First-principles data

1. Bi1 Dy1 O3 (#161): DFT-HSE06 enthalpy of formation -2.37 eV atom⁻¹
2. Ag1 Ba8 P5 (#17): DFT-r2SCAN enthalpy of formation -1.14 eV atom⁻¹
3. As1 Cs1 Te1 (#114): r2SCAN+rVV10 enthalpy of formation -0.70 eV atom⁻¹
4. Li2 O9 Ti4 (#158): DFT-HSE06 enthalpy of formation -3.01 eV atom⁻¹
5. B4 Ir1 Mo5 (#83): DFT-r2SCAN enthalpy of formation -0.37 eV atom⁻¹
6. Ge2AsP (R3m): DFT-HSE06 enthalpy of formation -0.02 eV atom⁻¹
7. Ra2PbTiO6 (Fm-3m): DFT-r2SCAN enthalpy of formation -2.57 eV atom⁻¹
8. Mo10 P1 Si5 (#97): DFT-r2SCAN enthalpy of formation -0.39 eV atom⁻¹
9. Mo2 O4 Zn1 (#227): r2SCAN+U enthalpy of formation -1.88 eV atom⁻¹
10. B1 N1 Ni1 Sr1 (#129): DFT-r2SCAN enthalpy of formation -0.83 eV atom⁻¹
11. Mo7 Nd7 O30 (#148): r2SCAN+U enthalpy of formation -2.79 eV atom⁻¹
12. Ag3AsO4 (P-43n): DFT-r2SCAN enthalpy of formation -0.74 eV atom⁻¹ [experimental value: formation enthalpy -634 kJ/mol (powder, 298 K, tabulated standard enthalpy)]